First-principles data

| Formula | Space group | System | Method | Result | experiment |
|---|---|---|---|---|---|
| HfZrSnSe6 | P312 | -0.5% biaxial strain in the (0001) plane | rVV10 | average volume per atom 26.3 Å³/atom | - |
| orthorhombic SnTe | Cmc21, orthorhombic | - | rev-vdW-DF2 | average volume per atom 32.1 Å³/atom | SnTe (Fm-3m): volume 31.45 Å³/atom (diffraction) |
| trigonal Sn3S5Se | P31m, trigonal | - | HSE06+D3(BJ) | bulk modulus B_0 42 GPa | - |
| orthorhombic Pt2Nb | Immm, orthorhombic | (001)-plane biaxial strain: +0.8% | WC | D(E) averaged from about 0.2 eV below to about 0.2 eV above E_F 0.572 states/eV per atom; average Fermi velocity 5.952 10⁵ m/s | - |